Simulation summary

Formula; Symmetry; Case; Method; Mean atomic volume [A^3/atom]; expt.
CaZn2Sb2; P-3m1; -; HSE06; 26; volume 25.50 Å³/atom (diffraction)
cubic Lu1 Zr3; Pm3̄m; -; GGA-PBE; 24; -
hexagonal Cl6 Fr2 Na1 Sb1; P6₃mc; -; HSEsol; 32; -
AlSe6Br3; P-1; -; r²SCAN+D4; 33; -
monoclinic Cd2 K2 O3; P2₁/c; -; GGA-PBE; 19; volume 18.24 Å³/atom (diffraction)
orthorhombic Ni3 Rb2 Se4; Fmmm; -; r²SCAN+rVV10; 24; -
monoclinic C2 Mn5; C2/c; -; r²SCAN; 10; volume 9.66 Å³/atom (298 K, diffraction)
ramsdellite TiO₂; -; -; GGA-PBE; 12; volume 11.43 Å³/atom (diffraction)
HfZrCl8; P2; -; GGA-PBE; 36; -
K3LuV2O8; P-3m1; -; r²SCAN; 16; volume 16.07 Å³/atom (293 K, diffraction)
triclinic Au2 F15 Sc3; P1̄; -; r²SCAN+rVV10; 18; -
rhombohedral Ge1 Mn2 O6 Pb1; R3; -; r²SCAN+rVV10; 11; -
Na2BeC4; P42/nmc; -; GGA-PBEsol; 14; -
monoclinic K1 Li1 O5 Si2; Cc; -; GGA-PBEsol; 13; K1 Li1 O5 Si2 (P21): volume 12.99 Å³/atom (150 K, diffraction)
AgNbF6; P42/mcm; -; r²SCAN; 15; -
tetragonal Cr2 Cu2 O5 S2 Sr3; I4/mmm; -; r²SCAN; 14; -
orthorhombic I2 O1 Sr2; Ibam; -; GGA-PBE; 33; volume 31.09 Å³/atom (173 K, diffraction)
orthorhombic Cu2 K1 Se4 Ta1; Ama2; -; GGA-PBE; 27; volume 25.52 Å³/atom (diffraction)
tetragonal N2 Ni1 Sr2; I4/mmm; -; r²SCAN; 18; -
hexagonal B3 Ga1 Os6; P6̄m2; NSP calculation; r²SCAN; 12; -
LaMn2AsF4; R3m; -; r²SCAN+U; 20; -
inverse spinel NiFe₂O₄; Imma; -; r²SCAN; 10; -
tetragonal Co2 Ni1 Ti1; P4/mmm; -; r²SCAN; 12; -
tetragonal B1 In1 S4 Zn1; I4̄; -; r²SCANh; 20; -